Simulation summary

When Al2FePt in Fm-3m, #225 is calculated with r²SCAN, the elastic shear modulus is 87 GPa and the elastic modulus (E) is 221 GPa.

When BiInO3 in Pna21 is calculated with r2SCANh, the atomic volume is 14.1 A^3/atom. Experimentally, it has a volume of 13.99 Å³/atom (diffraction).